PBE predicts that PtBi4 in P4/nbm has a formation energy of -0.11 eV per atom. r²SCAN predicts that ZrWS4 in P-6m2 (+1% biaxial strain in the (0001) plane) (remark: doubtful: the average over energy may be far from the value at the Fermi level itself, and can even change the other way) has a density of states within about 0.2 eV of the Fermi level of 0.173 states/eV per atom. PBE gives NaNdS2 in R-3m (-1% biaxial strain in the (0001) plane) (remark: without LO-TO splitting) a highest zone-center phonon of 248 cm⁻¹. LDA predicts that W2Se3S in Cm (remark: doubtful) has an electron effective mass of 0.46 electron masses. PBEsol gives CdMgS2 in P3m1 (remark: without LO-TO splitting) a highest zone-center phonon of 328 cm⁻¹. SevenNet-0 (machine-learned potential) predicts that LiAlPb2O6 in P4/mmm (remark: without LO-TO splitting) has a highest zone-center phonon of 643 cm⁻¹. WC gives Ni2CuSn in Fm-3m (+2.4% uniaxial strain along [111]) a density of states within about 0.2 eV of the Fermi level of 0.574 states/eV per atom and a mean Fermi velocity of 5.906 10⁵ m/s. r2SCAN+D4 gives AlPO4 in I-4 (+1% biaxial strain in the (001) plane) a mean electronic relative permittivity of 2.077, a long-wavelength refractive index (mean over directions) of 1.441 and a birefringence (extraordinary less ordinary index) of 0.001. Experiment gives unstrained AlPO4 (P3221) an electronic permittivity of 2.35 (along c, optical value quoted from Weber's handbook). Experiment gives unstrained AlPO4 (berlinite) a refractive index of 1.529 (at 589 nm, single tabulated index). PBE gives V5P4Br4 in Cm (+2% biaxial strain in the (001) plane) a longest distance from P to its first shell of neighbours of 2.617 Å and a strain normal to the (001) plane of -0.792 %. LDA predicts that LaNdO3 in P3m1 has a largest spin moment on one atom of 2.803 μB. PBEsol predicts that NaMo3O9 in P6/mmm (remark: without LO-TO splitting) has a highest zone-center phonon of 858 cm⁻¹. PBEsol gives BaMgHfTiO6 in Pmmm a formation energy of -2.99 eV per atom. LDA predicts that h-BN in P63/mmc has a volume of 8.6 Å³ per atom. When BN (P63/mmc) is measured, the volume is 9.04 Å³/atom (diffraction). LDA gives Be2NbScSi2 in P-3m1 (at 4 GPa) a density of states within about 0.2 eV of the Fermi level of 0.183 states/eV per atom. LDA (VWN) gives HfSiC2 in R3m a calculated band gap of 1.17 eV. PBE predicts that Cd4HgTe5 in R3m has a calculated smallest direct gap of 0.269 eV. In the lab, Cd4HgTe5 (alloy, F-43m) shows a band gap of 1.05 eV (300 K, optical transmission). PBEsol predicts that PbSrRu2O6 in Imm2 (on the lattice of BaSrRu2O6) has a calculated band gap of 0.00 eV. MACE-MPA-0+D3(BJ) (machine-learned potential) predicts that In2SeS in P-6m2 (P-6m2 order with 33% unlike pairs) has a volume of 28.7 Å³ per atom. RPBE gives a nanosheet of HfS2 (+1% uniaxial strain along a shortest lattice vector) an ionization energy of 6.42 eV. LDA+U predicts that Li3Fe3PdO8 in R-3m has a calculated band gap of 0.98 eV. PBEsol predicts that Sc2Pd3Al3 in P-4m2 (+1.5% biaxial strain in the (001) plane) has a strain normal to the (001) plane of -1.856 %. GFN1-xTB (tight binding) predicts that Al4PAs3 in Pmm2 has a volume of 21.5 Å³ per atom. PET-MAD-S 1.6 (machine-learned potential) gives Cd4S3Se in P3m1 a volume of 26.2 Å³ per atom. HSE06@PBE predicts that In3GaO6 in R3 (-1% biaxial strain in the (0001) plane) has a calculated smallest direct gap of 3.043 eV.